Computed values

FePd2Te (I4/mmm)
functional: DFT-r2SCAN
largest atomic moment: 3.22 μB
magnetisation: 0.00 T
size of the spin polarisation at Fermi level: 0.0 %
lead of parallel spins over the best other order: -72.5 meV per magnetic atom

CaI3Sr (Cmc2_1)
functional: DFT-HSE06
computed band gap: 1.12 eV

Lu2MgSe4 (Cmmm)
functional: DFT-HSE06
computed least direct gap: 1.01 eV

PbPtTe (P213)
functional: DFT-r2SCAN
volume: 24.7 Å³ per atom

Fe4KS5 (C2/m)
functional: DFT-r2SCAN
energy of formation: -0.77 eV per atom

CuHfKSTe2 (Cmcm)
functional: r2SCAN+rVV10
density: 6.18 g/cm³
cohesive energy: 4.37 eV/atom

Pb2Rb2Se3 (I2_13)
functional: r2SCAN+rVV10
density: 5.08 g/cm³
energy above competing phases: 60 meV/atom
cohesive energy: 3.17 eV/atom

CuMnZn (P-3m1)
functional: DFT-r2SCAN
volume: 13.3 Å³ per atom

Na3FeO3 (P-1)
functional: DFT-r2SCAN
volume: 13.8 Å³ per atom
experiment: Na3FeO3 (Cc): volume = 14.05 Å³/atom (diffraction)

GePaPt (P6_3mc)
functional: DFT-r2SCAN
computed band gap: 0.00 eV

LiScSe2 (R-3m)
functional: DFT-r2SCAN
energy of formation: -1.83 eV per atom

α-cristobalite AlO4P
functional: r2SCAN0
computed band gap: 8.61 eV
experiment: AlO4P (phase not stated): optical gap = 8.1 eV